Computed values

1. Cd2 Mg4 S3 Se3 (P1, #1): PBEsol volume 25 Å³ per atom
2. As1 Mn1 Pd5 (P4/mmm, #123), (001) plane strained biaxially by -2%: PBEsol (remark: not the ground state) volume 15 Å³ per atom
3. silicon ditelluride (I4/mcm, #140), under 4.5 GPa pressure: MACE-MPA-0 (machine-learned potential) volume 24 Å³ per atom
4. Ba6SSe3Te2 (C2/m): PET-OMat-S+D3(BJ) (machine-learned potential) volume 38 Å³ per atom
5. Cu12 Fe1 In3 (P4/mmm, #123): r2SCAN volume 13 Å³ per atom
6. Au1 Ni2 Pd9 (P4/mmm, #123), under 6 GPa pressure: r2SCAN (remark: doubtful) volume 14 Å³ per atom
7. Po1 Se3 (Im-3m, #229), (001) plane strained biaxially by +2.25%: PET-MAD-S 1.6 (machine-learned potential) volume 27 Å³ per atom
8. Ge4 Ti3 Zr2 (P21/c, #14), (001) plane strained biaxially by +2.4%: r2SCAN volume 18 Å³ per atom
9. iron carbodiimide (P-6m2, #187): SevenNet-l3i5 (machine-learned potential) volume 10 Å³ per atom; vs measured: FeCN2 (P63/mmc): volume 10.87 Å³/atom (293 K, diffraction)
10. Ge6 S2 Se3 Te1 (P1, #1), (001) plane strained biaxially by -2%: PBEsol volume 21 Å³ per atom
11. Cd1 O5 Rh1 Sr2 (Immm, #71): MACE-MPA-0 (machine-learned potential) volume 15 Å³ per atom
12. Ag1 Cl1 Na2 (Cmcm, #63): SevenNet-0 (machine-learned potential) volume 26 Å³ per atom